Simulation summary

Formula  Space group  Case  Functional  Remark  Result  experimental value
Hf2 Se2 Te4 Zr1  P3m1  neutral Te-site vacancy (VTe) (site 2 of 4), 36-atom supercell, referenced to the pure elements  r2SCAN+D3(BJ)  -  formation energy E_f 3.6 eV  -
H2 I1 Li1 Se1  Pmma  neutral native H interstitial (H_i), 40 atoms per supercell  DFT (PBEsol)  -  net spin magnetization integrated over the cell 1 μ_B; largest atomic spin magnetic moment 0.215 μ_B  -
LiAg3Cu2P2S8  C2  -  r2SCAN meta-GGA  doubtful  hole effective mass (harmonic mean over directions) 1.250 m_0  -
(3 1 1) L12 TiPd3 surface  -  d_slab = 5.8 Å  DFT-LDA  -  density of states N(E) averaged over approximately EF ± 0.2 eV 0.587 states/eV per atom  -
(1 0 0) Mn1 O4 Ti1 surface  I-4m2  d_slab = 5.6 Å  r2SCAN meta-GGA  -  ionization potential 6.3 eV  -
Al1 Au1  Pnma  -  PET-OMAD-S (machine-learned potential)  -  formation energy -0.4 eV per atom  Al1 Au1 (phase not stated): formation enthalpy -77.4 kJ/mol (assumed ordered)
As1 Cd2 N1 Zn1  P21/m  -  PET-MAD-S 1.6 (machine-learned potential)  -  frequency of the highest optical mode at Γ in the computed cell 584.4 cm^-1  -
SrGaTaO5  C2/c  (110) surface, 10.4 Å film  r2SCAN meta-GGA  -  E_vac − E_CBM 1.8 eV  -
Mg3 O8 V2  R-3m  -  r2SCAN meta-GGA  -  calculated band gap 3.7 eV  Mg3 O8 V2 (Cmce): optical gap 3.85 eV (fundamental absorption boundary, optical absorption)
(1 0 0) Cu1 F1 Se1 Sr1 surface  P4/nmm  d_slab = 4.0 Å  N12-SX  doubtful: it includes the strain energy of another functional's geometry  γ_surf 0.5 J/m^2  -
TeO2  Pmc21  -  r2SCAN+D3(BJ)  -  cell volume per atom 15 Å3/atom  TeO2 (P41212): volume 14.70 Å³/atom (diffraction)
Zr3S  Cmcm  Br substituting for S, 1 in 6  DFT-LDA  -  density of states N(E) averaged over approximately EF ± 0.4 eV 0.754 states/eV per atom  -
Cd3 S4 Zn1  P-4m2  substitutional Ga impurity at the Cd site (GaCd) (site 2 of 2), 1 out of 12  DFT (PBEsol)  -  energy of substitution 0.7 eV  -
In9Sn2Bi  P4/mmm  neutral Sn-on-In antisite (site 2 of 4), 24-atom cell, from the pure elements  r2SCAN meta-GGA  -  formation energy E_f 0.2 eV  -
Rb2NaAs  P63/mmc  Sn substituting for As, 1 in 8  mBEEF  doubtful: it includes the strain energy of another functional's geometry  energy of substitution 1.7 eV  -
Tl4InBr5  I4/m  (100) surface, 20.7 Å film  r2SCAN meta-GGA  -  ionization potential 5.3 eV  -